DFT results

[r²SCAN+D3(BJ)] wurtzite aluminium nitride, -2.4% biaxial strain in the (10-10) plane, other dimensions held (remark: without LO-TO splitting): ω_max(Γ) = 788 cm⁻¹ [experiment: AlN (F-43m): highest zone-centre phonon = 646 cm⁻¹ (film, infrared spectroscopic ellipsometry)]
[SevenNet-l3i5 (machine-learned potential)] rhombohedral Mg2GeCuO4 in R3m, #160: lowest zone-center optical phonon frequency (negative if imaginary) = -74.70 cm⁻¹
[PBE] monoclinic In4GaSb5 in Cm, #8, -1.2% biaxial strain in the (001) plane (remark: doubtful): E(ε) − E(0) = 2.143 meV atom⁻¹
[SevenNet-l3i5 (machine-learned potential)] monoclinic PbSi3C2Ge2 in Pm, #6 (remark: doubtful: it relaxed to a cell whose proportions differ from the given one's by over 8%): Hill shear modulus = 35.08 GPa, Hill-averaged Young's modulus = 94.33 GPa, ν (Hill average) = 0.344, polycrystalline longitudinal elastic wave velocity vl = 5.220 km/s, transverse sound velocity vt of the polycrystalline aggregate = 2.543 km/s, θD from elastic constants = 326.8 K
[PBE0] cubic zirconium(IV) oxide, at 12 GPa: theoretical bandgap energy = 5.9 eV [experiment: ZrO2 (cubic fluorite, Fm-3m) at ambient pressure: band gap = 5.8 eV (indirect)]
[Tersoff (force field)] zinc-blende SiGe: Hill shear modulus = 56.96 GPa, Hill-averaged Young's modulus = 140.1 GPa, structural energy difference relative to the Cm form = 2.21 meV atom⁻¹, ν (Hill average) = 0.230, empirically estimated Vickers hardness = 8.601 GPa, polycrystalline longitudinal elastic wave velocity vl = 6.424 km/s
[LDA] TiSi7C8 in P3m1, -1.5% biaxial strain in the (0001) plane: a-axis lattice constant = 3.037 Å, lattice constant c = 20.46 Å, crystal density = 3.460 g/cm3, average distance from each atom to its closest neighbor = 1.868 Å, shortest Ti–X distance (X in the first shell) = 1.952 Å, distance from Ti to its farthest first-shell neighbor = 2.043 Å
[revTPSS] cubic KSrNbBiO6 in F-43m, #216: electronic density of states near the Fermi level (within about 0.2 eV) = 0.176 states/eV per atom
[LDA] monoclinic Hg4SSe3 in Cm, #8 (remark: without LO-TO splitting): ω_max(Γ) = 251 cm⁻¹
[BLYP] tetragonal CrTiHfN3 in I4mm, #107: electronic density of states near the Fermi level (within about 0.2 eV) = 0.410 states/eV per atom, spin polarization near EF = -0.97 %, maximum site-projected spin moment = 2.514 μB
[PW91] trigonal Ni2NBr in P3m1, #156: formation enthalpy = 0.2 eV per atom
[PBEsol] trigonal CdZn5O6 in P3m1, #156: volume per atom = 12 Å3/atom
[r2SCAN] monoclinic Ta2W2Ge3Si5 in Pm, #6, +2.4% uniaxial strain along [001]: a-axis lattice constant = 4.645 Å, length of lattice vector b = 4.633 Å, lattice constant c = 8.253 Å, crystal density = 10.17 g/cm3, average distance from each atom to its closest neighbor = 2.664 Å, shortest Ge–X distance (X in the first shell) = 2.672 Å
[PBE] rhombohedral LiHNb2O6 in R3, #146: crystal density = 4.833 g/cm3, average distance from each atom to its closest neighbor = 1.749 Å, a-axis lattice constant = 4.897 Å, lattice constant c = 14.38 Å, average distance from the H site to its 6 nearest neighbors = 2.189 Å
[GW (G0W0 from PBE)] WMoSSe3 in P3m1, +1% biaxial strain in the (0001) plane: theoretical bandgap energy = 1.1 eV
[LDA] 4H-carborundum in P63mc, #186, started as P63mc: volume per atom = 10 Å3/atom [experiment: SiC (R3m): volume = 10.34 Å³/atom (diffraction)]
[r2SCAN] rhombohedral ScLaLuAlO6 in R3, #146, on the lattice of ScLaBiAlO6: theoretical bandgap energy = 5.1 eV
[PBEsol] tetragonal Ni8CN in P4/mmm, #123, spins ferromagnetic: electronic density of states near the Fermi level (within about 0.2 eV) = 1.555 states/eV per atom, spin polarization near EF = -49.00 %, maximum site-projected spin moment = 0.682 μB
[PBEsol] monoclinic WGeSi in Pm, #6 (remark: doubtful: it includes the strain energy of another functional's geometry): formation enthalpy = -0.2 eV per atom
[PBEsol] tetragonal Hf3SnO8 in P-4m2, #115: volume per atom = 11 Å3/atom
[PET-OMat-S (machine-learned potential)] hexagonal TaNbC2 in P-6m2, #187 (remark: without LO-TO splitting): ω_max(Γ) = 660 cm⁻¹
[AM05] orthorhombic HfSnS4 in Imma, #74 (remark: doubtful: it includes the strain energy of another functional's geometry): formation enthalpy = -0.9 eV per atom
[PET-OMAD-S (machine-learned potential)] orthorhombic Ga5P2Bi3 in Imm2, #44: lowest zone-center optical phonon frequency (negative if imaginary) = 28.19 cm⁻¹
[PBEsol] Ta2WMo2 in I4mm, -1.5% biaxial strain in the (001) plane: (001) out-of-plane strain = 1.214 %
[LDA (VWN)] monoclinic Li4Mg in C2/m, #12: electronic density of states near the Fermi level (within about 0.2 eV) = 0.507 states/eV per atom
[PET-OMat-S (machine-learned potential)] tetragonal copper thiogallate in P4/mmm, #123: Hill shear modulus = 40.91 GPa, Hill-averaged Young's modulus = 106.0 GPa, elastic modulus C11 = 135.8 GPa, elastic modulus C12 = 58.47 GPa, elastic modulus C13 = 58.02 GPa, elastic modulus C33 = 155.0 GPa
[PBEsol] Mn in Im-3m (remark: not the ground state): elastic modulus C12 = 253.4 GPa, elastic modulus C44 = 149.1 GPa, maximum site-projected spin moment = 0.793 μB, ν (Hill average) = 0.390 [experiment: Mn (cubic): Poisson's ratio = 0.24; Mn (α, I-43m): ordered moment = 0.5 μB (for Mn, neutron diffraction)]
[HSE06] ScBiSb2Te6, sheet, +1.5% biaxial strain in its plane: theoretical min. direct gap = 1.672 eV
[PBE] orthorhombic Ho3MnSe6 in Cmc21, #36: formation enthalpy = -1.7 eV per atom
[PBE] wurtzite indium monoarsenide in P63mc, #186: Hill shear modulus = 24.75 GPa, Hill-averaged Young's modulus = 63.65 GPa, elastic modulus C11 = 85.29 GPa, elastic modulus C12 = 36.30 GPa, elastic modulus C13 = 25.90 GPa, elastic modulus C33 = 99.36 GPa [experiment: InAs (F-43m): Young's modulus = 74 GPa; InAs (zincblende, F-43m): shear modulus = 31.4 GPa (isotropic polycrystal average)]
[PBE] hexagonal LuFe3Al2 in P-62m, #189: a-axis lattice constant = 8.878 Å, lattice constant c = 3.998 Å
[PBE+U] orthorhombic europium(II) tetraborate in Pmn21, #31: maximum site-projected spin moment = 6.740 μB